Simulation summary

r2SCAN gives Cu5RuTi6 (Cm) a density of states within about 0.4 eV of the Fermi level of 0.750 states/eV per atom.
r2SCAN predicts that a Hf atom occupying a Ba lattice site (Hf_Ba) in cubic perovskite barium zirconium oxide (1/8 substitution) (remark: doubtful: the moment doesn't fit the electron count, so bands are partly filled on this k-mesh) has a net spin moment of the cell of 1.172 μB and a largest spin moment on one atom of 0.480 μB.
PBEsol predicts that In4GaAs5 (I-4) has a volume of 27.0 Å³/atom.
SevenNet-0 (machine-learned potential) predicts that Ge2HfO8Sn (Cmmm) (remark: without LO-TO splitting) has a highest zone-center phonon frequency of 779 cm-1.
r2SCAN predicts that Ge substituting for Ga (9-fold site) in Mg2Ga (P31c) (1 in 18) (remark: doubtful: the cells may differ in a second way, such as a distortion that only some of them made, so their differences needn't come from the stated change) has a density of states within about 0.4 eV of the Fermi level of 0.300 states/eV per atom.
TM gives a Ni atom occupying a Pd lattice site (Ni_Pd) in In5PdZr (P4/mmm) (25% Ni doping) a density of states within about 0.4 eV of the Fermi level of 0.487 states/eV per atom.
LDA predicts that Te (tellurium) (P2_12_12_1) has a calculated widest gap near the Fermi level of 0.624 eV and a calculated gap between filled and empty levels of 0.624 eV. Measurements on Te (P3221) find a band gap of 0.32 eV.
MS-PBEl gives HfIr4Sn4Zr3 (Pm) a calculated band gap of 0.00 eV.
r2SCAN+rVV10 predicts that Ag substituting for Bi in skippenite (Bi2Se2Te) (R-3m) (1 in 14) (remark: doubtful) has a substitution energy of 1.78 eV.
PBEsol predicts that the (110) face of La4Sc (I4/mmm) (thickness t = 7.7 Å) has a surface energy of 0.88 J/m2.
PBEsol predicts that a neutral Te vacancy (next to 3 Cd and 1 Hg) in Cd3Hg2Te5 (Cm) (30-atom cell, from the pure elements) has a formation energy of 1.89 eV.
rVV10 gives a sheet of I3Ni (R-3) (layer count 1) a formation energy of -0.37 eV/atom.
PBEsol gives AsIn10N2P5Sb2 (Pm) a volume of 25.2 Å³/atom.
r2SCAN gives a Si atom occupying a P lattice site (Si_P) (site 2 of 2) in Al6As3P2Sb (Pm) (1/8 substitution) a substitution energy of 2.56 eV.
PET-OMat-S (machine-learned potential) predicts that the (100) face of PtRhW (Imm2) (thickness t = 5.5 Å) has a surface energy of 2.45 J/m2.
r2SCAN predicts that neutral interstitial O (O_i) in CuHfRh2 (P4/mmm) (32 atoms per supercell, pure elements as reference) has a formation energy of -1.07 eV.
PET-OMAD-S (machine-learned potential) predicts that a neutral Sc-on-In antisite (site 2 of 2) in YScIn2N4 (C2/m) (32-atom cell, from the pure elements) has a formation energy of -4.23 eV.
PBEsol+DMFT predicts that Ga6RuSr2 (P-3) has a largest lasting moment of a d shell in the paramagnet of 0.079 μB and a largest instantaneous moment of a d shell of 1.448 μB.
PET-MAD-S 1.6 (machine-learned potential) gives the (101) surface of Ti3Cu2Ga (P4/mmm) (10.8 Å film) a surface energy of 2.10 J/m2.
HSE06+D3(BJ) predicts that a Br atom occupying a Cl lattice site (Br_Cl) in ClH2I3Y2 (P3m1) (1/4 substitution) has a substitution energy of 0.28 eV.
HSE06 predicts that the (110) face of As2Ga3P (C222_1) (thickness t = 15.9 Å) has an ionization energy of 5.24 eV.
LDA predicts that neutral Zn on the Ag site (Zn_Ag) in AgZn5 (P-62m) (36-site supercell) (remark: doubtful) has a density of states within about 0.4 eV of the Fermi level of 0.214 states/eV per atom.
PET-MAD-S 1.6 (machine-learned potential) predicts that Sc7Se12Te2Y7 (R3) (large pair separation) (remark: doubtful: the cell, or its vacuum, may be too small for this result) has an interaction energy of the pair (negative for attraction) of -0.071 eV.
PBEsol predicts that the (110) face of MgSe2Zn (I-42d) (thickness t = 4.1 Å) has an electron affinity of 3.40 eV.